Calculated properties

DFT-PBEsol predicts that Al2 Ce1 Zn2 (I4/mmm, no. 139) has a DOS near E_F (about ±0.4 eV) of 2.072 states/eV per atom, a spin polarization near the Fermi level of 49.54 % and a highest spin moment of any atom of 0.594 μB.

DFT-r2SCAN predicts that Li3 O3 P1 S1 (Cm, no. 8) has an enthalpy of formation of -2.18 eV per atom.

DFT-r2SCAN predicts that Sc substituting for Ti in L12 TiPd3 (Pm-3m) (1 in 8) has a unit-cell parameter a of 3.901 Å, an average of the 12 shortest interatomic distances from the doping site of 2.795 Å and a relative change in mean atomic volume of 0.659 %.

DFT-PBEsol gives the (101) surface plane of Sn2 V1 (I4/mcm, no. 140) (thickness t = 6.2 Å) a DOS near E_F (about ±0.2 eV) of 0.593 states/eV per atom, a spin polarization near the Fermi level of -15.01 % and a highest spin moment of any atom of 0.704 μB.

DFT-HSE06 predicts that the (010) surface plane of ordered In₀.₂Ga₀.₄Al₀.₄P (Cm, no. 8) (thickness t = 3.9 Å) has a calculated VBM–CBM gap of 2.77 eV.

DFT-r2SCAN gives Al5 V4 (I4/mmm, no. 139) an elastic constant C33 of 198.7 GPa, an elastic constant C44 of 60.48 GPa, a Poisson's ratio (Hill) of 0.309, a longitudinal sound speed in the polycrystalline material of 7.235 km s⁻¹, a transverse wave speed c_T in a polycrystalline solid of 3.800 km s⁻¹ and a Debye temperature from elastic constants of 522.2 K.

SevenNet-0 (machine-learned potential) gives La3 Ni2 Rh1 Sn3 (P6̄2m, no. 189) an enthalpy of formation of -0.72 eV per atom.

r2SCAN+rVV10 predicts that a magnesium dopant on a sodium site in Cr1 Li2 Na1 O4 (I4̄2m, no. 121) (1/4 substitution) has a net spin magnetic moment per cell of 5 μB and a highest spin moment of any atom of 1.232 μB.

DFT-PBEsol gives Hf2 N5 V1 Zr2 (C2/m, no. 12) a magnetization M of 0.05 μB per atom.

r2SCAN+D3(BJ) predicts that a neutral oxygen vacancy in Cu3 F4 H2 O2 (P2₁/c, no. 14) (44-atom simulation cell, with respect to the elemental phases) (remark: not the ground state; doubtful: it includes the strain energy of another functional's geometry) has a ΔE_f of 3.81 eV.

DFT (LDA) gives Lu4 O4 Te3 (C2/m, no. 12) (remark: doubtful: it includes the strain energy of another functional's geometry) an enthalpy of formation of -2.70 eV per atom.

DFT-PBEsol predicts that Cl2 Hg1 S2 Sb2 (C2/m, no. 12) has a hole effective mass m_h* harmonically averaged over directions of 0.339 m_e, a G_H of 8.49 GPa, a Hill Young's modulus E_H of 22.04 GPa, a frequency of the highest optical mode at Γ in the computed cell of 294.7 cm⁻¹, a Poisson's ratio (Hill) of 0.298 and a longitudinal sound speed in the polycrystalline material of 2.378 km s⁻¹.

PET-OMat-S (machine-learned potential) predicts that the (010) surface of PtNi2B (Cmcm) (8.3 Å film) has a γ_surf of 1.77 J m⁻².

DFT-HSE06 gives a cobalt dopant on a nickel site in Ni1 Pb3 Y5 (P6₃/mcm, no. 193) (1/4 substitution) a substitution energy of 1.15 eV.

N12 gives a silicon dopant on a tin site in Ruddlesden-Popper Ba₂SnO₄ (1/5 substitution) (remark: doubtful: it includes the strain energy of another functional's geometry) a substitution energy of -2.08 eV.

DFT-HSE06 predicts that a film with its surfaces parallel to the (0001) planes of Ag1 In2 Ni2 (slab thickness of about 10 Å, indexed in the ordered cell, In atoms nearest the surface replaced with Bi) has an E_vac − E_F of 4.13 eV.

OFR2 predicts that P1 S9 Se2 Ta2 W4 (P1, no. 1) (dopants on mutually distant sites) has a DOS near E_F (about ±0.4 eV) of 0.448 states/eV per atom.

DFT-r2SCAN predicts that La1 Ni1 P2 Rh1 (Cmme, no. 67) has a DOS near E_F (about ±0.4 eV) of 0.478 states/eV per atom.

SevenNet-0 (machine-learned potential) predicts that SrTeH6 (C2/m) has an enthalpy of formation of 0.18 eV per atom.

DFT (LDA) predicts that an iron dopant on a nickel site in Co1 Ni2 Pt1 (P4/mmm, no. 123) (25% Fe-doped) has a DOS near E_F (about ±0.4 eV) of 1.279 states/eV per atom, a spin polarization near the Fermi level of -37.28 %, a net spin magnetic moment per cell of 8.463 μB and a highest spin moment of any atom of 2.572 μB.

DFT-HSE06 predicts that CoPTe (Pca21) has a calculated direct band gap of 1.283 eV.

DFT (LDA) gives a free-standing 2D crystal of 1T-PdSe₂ (1L) a CBM depth below vacuum of 5.01 eV. When PdSe2 (Pbca) is measured, the electron affinity is 4.35 eV (nanostructure, 10.5 nm thick nanosheet).

DFT-PBEsol gives the (100) surface of Ti2VGe2 (P4/mbm) (6.5 Å film) an E_vac − E_F of 4.10 eV.

r2SCAN+D4 predicts that a neutral phosphorus vacancy (site 2 of 3) in ordered GaP₀.₃₇₅As₀.₆₂₅ (R3m, no. 160) (48-atom simulation cell, with respect to the elemental phases) (remark: doubtful: it includes the strain energy of another functional's geometry) has a ΔE_f of 3.89 eV.

HSE06+D3(BJ) predicts that Ga substituting for Sb in tetradymite-type Sb2SeTe2 (R-3m) (1 in 14) has a calculated widest band gap in the vicinity of the Fermi level of 0.748 eV and a calculated E_gap (HOMO-LUMO) of 0.748 eV. Experiment gives undoped Sb2SeTe2 (R-3m) a band gap of 0.34 eV (296 K, optical transmission).

DFT (LDA) predicts that neutral carbon in an interstitial position in Mg1 Rh6 W1 (P4/mmm, no. 123) (32-atom simulation cell) has a DOS near E_F (about ±0.4 eV) of 0.742 states/eV per atom.

DFT-PBEsol predicts that neutral antisite gold on the yttrium sublattice in Al4 Au1 Pt3 Y2 (P4̄m2, no. 115) (30-atom simulation cell) has a DOS near E_F (about ±0.4 eV) of 0.528 states/eV per atom.

DFT (LDA) gives the (100) surface plane of Cd1 Se1 (Pmmn, no. 59) (thickness t = 8.6 Å) (remark: doubtful: it includes the strain energy of another functional's geometry) a γ_surf of 0.37 J m⁻².

WC predicts that the (101) surface plane of Ag1 Au4 Mn1 (P4/mmm, no. 123) (thickness t = 12.5 Å) (remark: not the ground state) has a magnetization M of 0.72 μB per atom.

PET-OMat-S (machine-learned potential) predicts that Ba1 Rh2 Zn2 (I4/mmm, no. 139) (remark: doubtful: the cell is unstable against strain in DFT) has an elastic constant C44 of 2.81 GPa and a Poisson's ratio (Hill) of 0.363.

r2SCAN+SOC gives the (112̄0) surface plane of C3 Nb2 V1 W1 (R3m, no. 160) (thickness t = 6.1 Å) an E_vac − E_F of 3.65 eV.

DFT-PBEsol gives the (010) surface plane of Ni5 Ti1 (Cmmm, no. 65) (thickness t = 10.5 Å) a γ_surf of 2.42 J m⁻².